Calculated properties

cubic ZnTe, external pressure of 2 GPa by LDA → hole mass (harmonic mean over directions) 0.193 m_e; vs observed: ZnTe (zinc blende, F-43m) at ambient pressure: hole mass 0.6 m_e (single value)
CaSi2 (space group No. 139) by rev-vdW-DF2 → volume 23 Å³ per atom; vs observed: CaSi2 (P-3m1): volume 22.25 Å³/atom (diffraction)
SrAg2Ge2 (space group I4/mmm) by PET-OMAD-S (machine-learned potential) (remark: without LO-TO splitting) → highest zone-center phonon 228 cm⁻¹
HfTiO4 (space group I41/amd), on the lattice of HfSiO4 by r²SCAN → calculated band gap 4.5 eV; vs observed: HfTiO4 (orthorhombic, Pbcn): optical gap 3.42 eV (nanostructure, nanocrystalline sputtered film, allowed indirect transition, optical transmission)
blue gold (AuIn2), external pressure of 4 GPa by PBE → bulk modulus 77 GPa
CV2 (space group No. 164) by PBEsol → resistivity from phonons at 300 K (in the basal plane) 29.39 μΩ cm, resistivity from phonons at 300 K (along c) 25.77 μΩ cm, electron-phonon coupling constant λ 0.159, electrons' mean free path at 300 K 9.380 nm
auricupride (AuCu3) by LDA → volume 12 Å³ per atom; vs observed: volume 13.08 Å³/atom (diffraction)
TaNbN (space group No. 156) by r²SCAN → density of states within about 0.2 eV of the Fermi level 0.406 states/eV per atom, mean Fermi velocity 6.274 10⁵ m/s
YC6 (space group No. 221) by PBEsol (remark: without LO-TO splitting) → highest zone-center phonon 1567 cm⁻¹
Sn3Ge5 (space group No. 215) by WC → density of states within about 0.4 eV of the Fermi level 0.071 states/eV per atom
B4 ZnO by WC → electron effective mass 0.15 electron masses; vs observed: electron mass 0.28 m_e (wurtzite, isotropic)
MgCdGe2O6 (space group R3) by PBEsol → longitudinal speed of sound in a polycrystal 6.700 km/s, transverse speed of sound in a polycrystal 3.548 km/s, elastic Debye temperature 538.2 K
MgCd2Te3 (space group I-4m2) by PET-OMAD-S (machine-learned potential) → shear modulus (Hill average) 11.86 GPa, Young's modulus (Hill average) 32.25 GPa, elastic constant C11 58.36 GPa, elastic constant C12 23.47 GPa, elastic constant C13 33.54 GPa, elastic constant C33 47.23 GPa
Ga3P2Sb (space group No. 119) by PET-OMAD-S (machine-learned potential) → formation energy -0.3 eV per atom
face-centered cubic Pt, uniaxially strained by -1.6% along [110] by PET-OMat-S (machine-learned potential) → volume 16 Å³ per atom; vs observed: unstrained Pt (Fm-3m): volume 15.09 Å³/atom (diffraction)
layered LiCoO2 (space group No. 166) by r²SCAN → calculated smallest direct gap 1.936 eV
NiAgIn2 (space group No. 225) by PET-OMat-S (machine-learned potential) → elastic constant C44 20.59 GPa, Poisson's ratio (Hill average) 0.409, longitudinal speed of sound in a polycrystal 3.333 km/s, transverse speed of sound in a polycrystal 1.308 km/s, elastic Debye temperature 168.1 K
LiNCO (space group No. 160) by LDA (remark: doubtful) → hole mass (harmonic mean over directions) 1.868 m_e
B2 RhY (space group No. 221) by PET-OMAD-S (machine-learned potential) → shear modulus (Hill average) 31.32 GPa, Young's modulus (Hill average) 85.85 GPa, elastic constant C11 142.4 GPa, elastic constant C12 94.39 GPa, elastic constant C44 37.41 GPa, Poisson's ratio (Hill average) 0.370
cubic BAs (space group F-43m), at 12 GPa by PBE+D3(BJ) → calculated smallest direct gap 3.400 eV; vs observed: BAs (F-43m) at ambient pressure: smallest direct gap 4.12 eV (298 K, ellipsometry)
c-BN, external pressure of 2 GPa by PBEsol → lattice constant a 3.601 Å, density 3.530 g/cm³, mean distance to the nearest neighbour 1.559 Å, shortest distance from N to its first shell of neighbours 1.559 Å, longest distance from N to its first shell of neighbours 1.559 Å, change in volume -0.511 %; vs observed: BN (cubic (β), F-43m) at ambient pressure: density 3480 kg/m³; BN (zinc blende, F-43m): a = 3.615 Å (high-pressure form)
MoRuNiAl (space group P4mm), on the lattice of TaRuNiAl by AM05 → density of states within about 0.2 eV of the Fermi level 1.231 states/eV per atom, mean Fermi velocity 2.413 10⁵ m/s
InCu2Sb (space group No. 187) by PET-OMat-S (machine-learned potential) → formation energy 0.0 eV per atom
CsCl-type RuSi (space group No. 221) by PBE (remark: doubtful) → density of states within about 0.2 eV of the Fermi level 0.116 states/eV per atom